Computed values

With PBEsol, we obtain for cubic SrHfO3 (space group Pm-3m) a shear modulus (Hill average) of 105.7 GPa, a Young's modulus (Hill average) of 264.2 GPa, an elastic constant C11 of 375.5 GPa, an elastic constant C12 of 76.33 GPa and an elastic constant C44 of 83.51 GPa. Measurements on SrHfO3 (Pnma) find a Young's modulus of 219.8 GPa (polycrystal). Measurements on SrHfO3 (orthorhombic perovskite, Pnma) find a shear modulus of 87.9 GPa (ceramic, 298 K, 91% dense, ultrasonic pulse-echo).
With LDA, we obtain for In<sub>2</sub>GaP<sub>2</sub>As (space group I-4m2) a shear modulus (Hill average) of 36.14 GPa, a Young's modulus (Hill average) of 92.80 GPa, an elastic constant C11 of 126.9 GPa, an elastic constant C12 of 31.37 GPa and an elastic constant C13 of 55.41 GPa.
Calculations on Ga6AlN2As5 (space group Cm) with GFN1-xTB (tight binding) yield a shear modulus (Hill average) of 32.98 GPa, a Young's modulus (Hill average) of 84.22 GPa, a Poisson's ratio (Hill average) of 0.277, a longitudinal speed of sound in a polycrystal of 4.609 km/s, a transverse speed of sound in a polycrystal of 2.561 km/s and an elastic Debye temperature of 312.8 K.
With PBEsol, we obtain for LiAu<sub>3</sub>O<sub>2</sub> (space group R-3m) a shear modulus (Hill average) of 9.37 GPa, a Young's modulus (Hill average) of 27.22 GPa, an elastic constant C11 of 113.2 GPa, an elastic constant C12 of 94.61 GPa and an elastic constant C13 of 83.25 GPa.
With PBEsol, we obtain for SiGe<sub>7</sub> (space group P-43m) a shear modulus (Hill average) of 49.26 GPa, a Young's modulus (Hill average) of 120.3 GPa, an elastic constant C11 of 120.8 GPa, an elastic constant C12 of 47.55 GPa and an elastic constant C44 of 60.08 GPa.
Calculations on In<sub>4</sub>P<sub>2</sub>AsSb (space group P-42m) with PBE (remark: doubtful) yield a shear modulus (Hill average) of 21.54 GPa, a Young's modulus (Hill average) of 56.39 GPa, an elastic constant C11 of 67.60 GPa, an elastic constant C12 of 41.81 GPa, an elastic constant C13 of 37.62 GPa and an elastic constant C33 of 73.47 GPa.
Calculations on LuAgNb<sub>4</sub>O<sub>12</sub> (space group P-1) with PET-MAD-S 1.6 (machine-learned potential) yield a shear modulus (Hill average) of 20.38 GPa, a Young's modulus (Hill average) of 54.70 GPa, a Poisson's ratio (Hill average) of 0.342, a longitudinal speed of sound in a polycrystal of 4.341 km/s, a transverse speed of sound in a polycrystal of 2.125 km/s and an elastic Debye temperature of 274.7 K.
With MACE-MPA-0 (machine-learned potential), we obtain for ScZrGa<sub>2</sub> (space group Pmmm) a shear modulus (Hill average) of 49.81 GPa, a Young's modulus (Hill average) of 126.3 GPa, a Poisson's ratio (Hill average) of 0.268, a longitudinal speed of sound in a polycrystal of 5.085 km/s, a transverse speed of sound in a polycrystal of 2.862 km/s and an elastic Debye temperature of 356.4 K.
Calculations on Co<sub>2</sub>CuAl<sub>2</sub> (space group R-3m) with EAM (force field) yield a shear modulus (Hill average) of 36.95 GPa, a Young's modulus (Hill average) of 97.42 GPa, an elastic constant C11 of 139.4 GPa, an elastic constant C12 of 62.36 GPa, an elastic constant C13 of 57.83 GPa and an elastic constant C33 of 170.9 GPa.
With PET-MAD-S 1.6 (machine-learned potential), we obtain for ZrTiV<sub>2</sub>Si<sub>4</sub> (space group Pmmm) a shear modulus (Hill average) of 34.50 GPa and a Young's modulus (Hill average) of 95.37 GPa.
Calculations on ZnCdGa<sub>4</sub>O<sub>8</sub> (space group F-43m) with MACE-MPA-0 (machine-learned potential) yield a shear modulus (Hill average) of 60.18 GPa, a Young's modulus (Hill average) of 160.2 GPa, an elastic constant C11 of 203.8 GPa, an elastic constant C12 of 135.1 GPa, an elastic constant C44 of 87.61 GPa and a Poisson's ratio (Hill average) of 0.331.
With Stillinger-Weber (force field), we obtain for Cd<sub>4</sub>SSe<sub>2</sub>Te (space group P3m1) a shear modulus (Hill average) of 28.40 GPa, a Young's modulus (Hill average) of 71.83 GPa, an elastic constant C11 of 87.92 GPa, an elastic constant C12 of 32.33 GPa, an elastic constant C13 of 30.01 GPa and an elastic constant C33 of 97.88 GPa.
With MACE-MPA-0 (machine-learned potential), we obtain for InPO4 (space group Cmmm) a shear modulus (Hill average) of 102.4 GPa, a Young's modulus (Hill average) of 261.1 GPa, a Poisson's ratio (Hill average) of 0.274, a longitudinal speed of sound in a polycrystal of 7.643 km/s, a transverse speed of sound in a polycrystal of 4.262 km/s and an elastic Debye temperature of 649.4 K.
With PBEsol, we obtain for CdZn<sub>2</sub>Te<sub>3</sub> (space group P6<sub>3</sub>mc) a shear modulus (Hill average) of 19.22 GPa, a Young's modulus (Hill average) of 50.61 GPa, an elastic constant C11 of 71.73 GPa, an elastic constant C12 of 34.47 GPa and an elastic constant C13 of 27.88 GPa.
With MACE-MPA-0 (machine-learned potential), we obtain for magnesium silicon nitride (space group R3m) (cell parameters taken from MgGeN<sub>2</sub>) a shear modulus (Hill average) of 48.68 GPa, a Young's modulus (Hill average) of 122.7 GPa, an elastic constant C11 of 145.9 GPa, an elastic constant C12 of 75.70 GPa, an elastic constant C13 of 26.84 GPa and an elastic constant C33 of 218.8 GPa. In experiments on unstrained MgSiN2 (Pna21), the shear modulus is 113 GPa (powder) and the Young's modulus is 281 GPa (ceramic).
With PBEsol, we obtain for aluminium antimonide a shear modulus (Hill average) of 29.04 GPa, a Young's modulus (Hill average) of 73.89 GPa, an elastic constant C11 of 80.91 GPa, an elastic constant C12 of 40.57 GPa and an elastic constant C44 of 37.09 GPa. In the lab, AlSb (F-43m) shows a shear modulus of 31.9 GPa, a Young's modulus of 79.4 GPa (zincblende, isotropic polycrystal average), a C11 of 87.7 GPa (cubic), a C12 of 43 GPa and a C44 of 41.55 GPa (sphalerite, 300 K, ultrasonic wave propagation).
With MACE-MPA-0 (machine-learned potential), we obtain for lithium scandium oxide (space group R-3m) a shear modulus (Hill average) of 66.31 GPa, a Young's modulus (Hill average) of 165.8 GPa, a highest zone-centre vibration of the computed cell of 538.0 cm⁻¹, a Poisson's ratio (Hill average) of 0.250, a longitudinal speed of sound in a polycrystal of 7.727 km/s and a transverse speed of sound in a polycrystal of 4.459 km/s.
Calculations on HfMoN<sub>2</sub> (space group Pmm2) with SevenNet-0 (machine-learned potential) yield a shear modulus (Hill average) of 112.0 GPa, a Young's modulus (Hill average) of 302.7 GPa, a Poisson's ratio (Hill average) of 0.351, a longitudinal speed of sound in a polycrystal of 6.495 km/s, a transverse speed of sound in a polycrystal of 3.115 km/s and an elastic Debye temperature of 470.7 K.
Calculations on Ga<sub>2</sub>CO (space group P-6m2) with MACE-MPA-0 (machine-learned potential) yield a shear modulus (Hill average) of 53.60 GPa, a Young's modulus (Hill average) of 145.0 GPa, an elastic constant C11 of 222.6 GPa, an elastic constant C12 of 143.6 GPa, an elastic constant C13 of 132.7 GPa and an elastic constant C33 of 210.1 GPa.
Calculations on HfZr<sub>2</sub>TiSi<sub>4</sub> (space group Pm) with PET-OMat-S (machine-learned potential) yield a shear modulus (Hill average) of 88.32 GPa and a Young's modulus (Hill average) of 219.5 GPa.
Calculations on In<sub>2</sub>BP<sub>2</sub>As (space group I-4m2) with MACE-MPA-0 (machine-learned potential) yield a shear modulus (Hill average) of 16.48 GPa, a Young's modulus (Hill average) of 45.79 GPa, an elastic constant C11 of 94.95 GPa, an elastic constant C12 of 36.15 GPa, an elastic constant C13 of 68.12 GPa and an elastic constant C33 of 119.4 GPa.
Calculations on TaNb<sub>3</sub>P<sub>4</sub> (space group C2) with PET-OMAD-S (machine-learned potential) yield a shear modulus (Hill average) of 97.27 GPa and a Young's modulus (Hill average) of 247.9 GPa.
With LDA, we obtain for lead metagermanate (space group Pm-3m) a shear modulus (Hill average) of 122.7 GPa, a Young's modulus (Hill average) of 305.1 GPa, an elastic constant C11 of 315.9 GPa, an elastic constant C12 of 139.0 GPa, an elastic constant C44 of 152.8 GPa and a Poisson's ratio (Hill average) of 0.243.
With PET-OMAD-S (machine-learned potential), we obtain for Ga4NAs2Sb (space group Pmm2) a shear modulus (Hill average) of 35.09 GPa, a Young's modulus (Hill average) of 91.15 GPa, a Poisson's ratio (Hill average) of 0.299, a Vickers hardness (empirical estimate) of 5.299 GPa, a longitudinal speed of sound in a polycrystal of 4.630 km/s and a transverse speed of sound in a polycrystal of 2.480 km/s.
Calculations on In<sub>3</sub>GaN<sub>4</sub> (space group Pm) with GFN1-xTB (tight binding) yield a shear modulus (Hill average) of 33.25 GPa, a Young's modulus (Hill average) of 87.83 GPa, a Poisson's ratio (Hill average) of 0.321, a Vickers hardness (empirical estimate) of 5.020 GPa, a longitudinal speed of sound in a polycrystal of 4.561 km/s and a transverse speed of sound in a polycrystal of 2.342 km/s.
Calculations on BiSbS<sub>3</sub> (space group R3m) with r²SCAN+D3(BJ) yield a shear modulus (Hill average) of 22.19 GPa, a Young's modulus (Hill average) of 55.35 GPa, an elastic constant C11 of 98.16 GPa, an elastic constant C12 of 29.93 GPa and an elastic constant C13 of 18.69 GPa.
Calculations on 2H-indium monoarsenide with CHGNet 0.3.0 (machine-learned potential) yield a shear modulus (Hill average) of 5.10 GPa, a Young's modulus (Hill average) of 14.54 GPa, an elastic constant C11 of 39.54 GPa, an elastic constant C12 of 29.71 GPa, an elastic constant C13 of 27.35 GPa and an elastic constant C33 of 46.15 GPa. When InAs (F-43m) is measured, the shear modulus is 30.5 GPa (isotropic average) and the Young's modulus is 74 GPa.
With PBE, we obtain for InGaSTe (space group Pm) a shear modulus (Hill average) of 10.59 GPa, a Young's modulus (Hill average) of 27.69 GPa, a Poisson's ratio (Hill average) of 0.307, a longitudinal speed of sound in a polycrystal of 2.873 km/s and a transverse speed of sound in a polycrystal of 1.517 km/s.
With SevenNet-l3i5 (machine-learned potential), we obtain for MgZnIn<sub>4</sub>O<sub>8</sub> (space group F-43m) a shear modulus (Hill average) of 55.88 GPa, a Young's modulus (Hill average) of 147.6 GPa, an elastic constant C11 of 194.3 GPa, an elastic constant C12 of 108.3 GPa, an elastic constant C44 of 66.56 GPa and a Poisson's ratio (Hill average) of 0.320.
With SevenNet-0 (machine-learned potential), we obtain for FeCo<sub>2</sub>Pd (space group P4mm) a shear modulus (Hill average) of 56.19 GPa, a Young's modulus (Hill average) of 136.3 GPa, an elastic constant C11 of 156.1 GPa, an elastic constant C12 of 21.52 GPa, an elastic constant C13 of 63.95 GPa and an elastic constant C33 of 101.7 GPa.
Calculations on LuNbSi<sub>2</sub> (space group Pmc2<sub>1</sub>) with PET-OMAD-S (machine-learned potential) yield a shear modulus (Hill average) of 84.70 GPa and a Young's modulus (Hill average) of 210.8 GPa.
Calculations on MnCoF<sub>4</sub> (space group Cmm2) with MACE-MPA-0 (machine-learned potential) yield a shear modulus (Hill average) of 32.89 GPa, a Young's modulus (Hill average) of 87.47 GPa, a Poisson's ratio (Hill average) of 0.330, a longitudinal speed of sound in a polycrystal of 5.731 km/s, a transverse speed of sound in a polycrystal of 2.887 km/s and an elastic Debye temperature of 406.6 K.